Boltzmann equation in r²SCAN run on S3 Y2 (space group C2/m) finished: share of the lattice thermal conductivity that is tunnelling between modes at 300 K by the Boltzmann equation in r2SCAN = 4.68 %, ratio of the lattice thermal conductivity in r2SCAN at 300 K in the best direction to that in the worst = 4.25, lattice thermal conductivity in r2SCAN at 300 K in the worst direction = 1.25 W/(m K), mean width of the phonons, as a share of their frequency, in r2SCAN at 300 K = 1.9 %, mean lattice thermal conductivity at 300 K by the Boltzmann equation in r2SCAN = 3.13 W/(m K)
G₀W₀@r²SCAN run on Al4 Ti3 Zr1 (space group P4/mmm), start: r²SCAN finished: lifetime of electrons at 2 eV by G0W0 = 3.8 fs, inelastic mean free path of electrons at 2 eV by G0W0 = 1.2 nm, lifetime of holes at 2 eV by G0W0 = 4.1 fs, inelastic mean free path of holes at 2 eV by G0W0 = 1.66 nm, inelastic mean free path of electrons at 5 eV by G0W0 = 0.6 nm
HSEsol run on Cd1 Mg1 Te2 (space group P-4m2) finished: theoretical band gap = 2.3 eV
HSE06 run on CaSc4Ge3O13 (space group P63) finished: theoretical least direct gap = 5.77 eV, theoretical band gap with spin-orbit coupling = 5.77 eV
r2SCAN run on Co2 Sc5 (space group C2/c), (1 1 1) face, no spin finished: work function = 2.9 eV
r²SCAN with independent particles and HSE06's gap, where absorption reaches 1 per μm run on 2H-WTe2 (space group P6_3/mmc) (remark: by direct transitions alone, 0.26 eV above the indirect gap) finished: photon energy at which absorption reaches 1 per μm = 1.41 eV
rev-vdW-DF2 run on Bi1 S1 Sb1 Te2 (space group R3m) finished: theoretical band gap = 0.2 eV
r2SCAN run on Rb2Sc2In2O7 (space group P-31m) finished: formation energy = -2.5 eV/atom
DD-r²SCANH with spin-orbit coupling run on O4 Sn1 Zr1 (space group Cmmm) finished: excess of the least direct gap over the band gap by DD-r2SCANH = 0.00 eV
r2SCAN run on NaNi4H8 (space group I-4m2) finished: density = 4.15 g/cm³, energy above competing phases = 120 meV/atom, cohesive energy = 2.93 eV/atom, states at Fermi level = 0.20 per eV per atom
HSE06 run on Al1 B1 Ba1 O4 (space group Cm) finished: theoretical band gap = 6.1 eV
r2SCAN run on Ag1 F6 Rb2 Sc1 (space group Fm-3m) finished: net magnetic moment = 0.0 μB/atom
r2SCAN run on Cd3O2S (space group Cc) finished: volume = 19 Å³/atom
PBEsol run on Pd7 Se2 (space group P2_1/c) finished: volume = 15 Å³/atom; vs experiment: volume 15.46 Å³/atom (diffraction)
r2SCAN run on Al2 Ga2 La1 (space group I4/mmm), (1 1 4) face finished: surface energy = 0.9 J/m2
the Bethe-Salpeter equation (on r²SCAN's bands) run on Al2 Bi1 Nd1 O6 (space group R3), gap: G0W0 finished: binding energy of the lowest singlet exciton by the Bethe-Salpeter equation = 0.268 eV, height of the first bright exciton above the lowest singlet = 0.000 meV, separation of the lowest singlet from the first that isn't dark = 0.000 meV, total oscillator strength of the first bright exciton = 0.83 per nm³, best-polarised oscillator strength of the first bright exciton = 2.5 per nm³